Calculated properties

When ordered Ta<sub>0.25</sub>Nb<sub>0.75</sub>O<sub>2</sub> (Cmmm, No. 65) is calculated with PBE, the cell volume per atom is 11.9 Å^3/atom.
When substitutional tellurium on the chlorine site (Te<sub>Cl</sub>) in a sheet of PbCl<sub>2</sub> (12.5% Te) is calculated with LAK (remark: doubtful), the electron work function is 6.42 eV.
When a neutral selenium-on-tin antisite defect (Se<sub>Sn</sub>) (site 1 of 2) in Sn<sub>2</sub>PtSSe<sub>5</sub> (P3m1, No. 156) (36-atom cell) is calculated with rev-vdW-DF2, the mean outward NN displacement Δr around the defect is -0.023 angstrom and the largest atomic shift in the host crystal is 0.038 angstrom.
We ran PBEsol on a neutral lead-on-selenium antisite defect (Pb<sub>Se</sub>) in Pb<sub>3</sub>MgSe<sub>2</sub>Te<sub>2</sub> (R-3m, No. 166) (32-atom cell, from the pure elements) and found that its E<sub>form</sub> is 2.82 eV.
We ran PBEsol on YTiGe(100) surface (P4/nmm, No. 129) (4.0 Å film) and found that its surface energy γ is 1.65 J m-2.
We ran WC on a neutral missing scandium atom (v<sub>Sc</sub>) (site 1 of 3) in YSc<sub>2</sub>N<sub>3</sub> (C2/m, No. 12) (24-atom cell) (remark: doubtful: the moment doesn't fit the electron count, so bands are partly filled on this k-mesh) and found that its net μ<sub>spin</sub> per cell is 1.877 μ_B and its largest on-site spin moment is 0.251 μ_B.
When a neutral missing gallium atom (v<sub>Ga</sub>) (site 1 of 2) in Ga<sub>2</sub>AlN<sub>3</sub> (P3m1, No. 156) (24-atom cell) is calculated with PW91, the theoretical largest gap near E<sub>F</sub> is 0.871 eV and the theoretical HOMO-LUMO gap is 0.064 eV. In experiments on Ga2AlN3 (alloy, P63mc), the band gap is 4.09 eV (film, photoluminescence peak).
We ran PBE+D3(BJ) on Ga<sub>4</sub>GeS<sub>8</sub> (C2/m, No. 12) and found that its theoretical band-gap energy is 0.57 eV.
We ran PBEsol on AgCu<sub>6</sub>(001) surface (C2/m, No. 12) (5.7 Å film) and found that its electron work function is 4.49 eV.
When substitutional antimony on the tin site (Sb<sub>Sn</sub>) (site 5 of 5) in Si<sub>6</sub>GeSn<sub>5</sub> (P3m1, No. 156) (1 in 15) is calculated with rev-vdW-DF2 (remark: doubtful: it includes the strain energy of another functional's geometry), the substitutional energy is 0.56 eV.
When a neutral missing zirconium atom (v<sub>Zr</sub>) in ordered Ti<sub>0.75</sub>Zr<sub>0.25</sub>O<sub>2</sub> (Pmm2, No. 25) (48-atom cell, from the pure elements) is calculated with LDA (remark: doubtful: it includes the strain energy of another functional's geometry), the E<sub>form</sub> is 14.06 eV.
We ran LDA on substitutional silicon on the nitrogen site (Si<sub>N</sub>) in YN (P6<sub>3</sub>/mmc, No. 194) (1 in 24) (remark: doubtful: the moment doesn't fit the electron count, so bands are partly filled on this k-mesh) and found that its net μ<sub>spin</sub> per cell is 0.749 μ_B and its largest on-site spin moment is 0.153 μ_B.
When TiTaMo<sub>2</sub>(010) surface (Imm2, No. 44) (6.7 Å film) is calculated with EAM (force field), the surface energy γ is 1.95 J m-2.
We ran PBEsol on BaAg<sub>2</sub>Ga(11-20) surface (R-3m, No. 166) (9.1 Å film) and found that its electron work function is 3.39 eV.
When CaHgSb(10-10) surface (P-62m, No. 189) (6.9 Å film) is calculated with PBE+D3 (remark: doubtful: it includes the strain energy of another functional's geometry), the surface energy γ is 0.54 J m-2.
When an ultrathin sheet of rhombohedral graphite (C) (5 layers) is calculated with LDA, the electron work function is 4.53 eV. In the lab, C (graphene monolayer, P63/mmc) shows a work function of 4.4 eV (monolayer, UPS).
We ran PBEsol on ferroelectric LiNbO3 (R3c) and found that its formation enthalpy is -2.63 eV atom⁻¹. Experimentally, it has a formation enthalpy of -1365.2 kJ/mol (hexagonal, 298 K).
When ordered Sn<sub>0.5</sub>Si<sub>0.5</sub>O<sub>2</sub>(010) surface (Cmmm, No. 65) (6.4 Å film) is calculated with HSE06@PBE, the theoretical band-gap energy is 3.32 eV.
When O3-NaFeO<sub>2</sub> is calculated with r²SCAN (remark: not the ground state), the density of electronic states g(E) within roughly 0.4 eV on either side of the Fermi level is 0.027 states/eV per atom, the spin polarization near the Fermi level is 0.68 % and the largest on-site spin moment is 3.957 μ_B. Experimentally, NaFeO2 (β, Pna21) has an ordered moment of 4.2 μB (for Fe, 290 K).
We ran PBE on the (010) surface of InGa2Al2As5 (Cm) (6.2 Å film) and found that its ionization energy is 5.15 eV.
We ran r2SCAN+rVV10 on a neutral Si vacancy in B20 CoSi (P213) (32-atom cell) (remark: doubtful: the moment doesn't fit the electron count, so bands are partly filled on this k-mesh) and found that its net μ<sub>spin</sub> per cell is 5.051 μ_B and its largest on-site spin moment is 0.852 μ_B.
We ran PBEsol on ordered Hg<sub>0.5</sub>Zn<sub>0.5</sub>Te(11-20) surface (R3m, No. 160) (6.7 Å film) and found that its ionization energy is 5.07 eV.
When Ti<sub>2</sub>HgSn(110) surface (Pmmm, No. 47) (4.8 Å film) is calculated with PBEsol, the theoretical band-gap energy is 0.00 eV.
We ran PBE on a (110)-oriented slab of AuMg (about 9 Å thick, with Cu for the outermost Au) and found that its electron work function is 3.50 eV.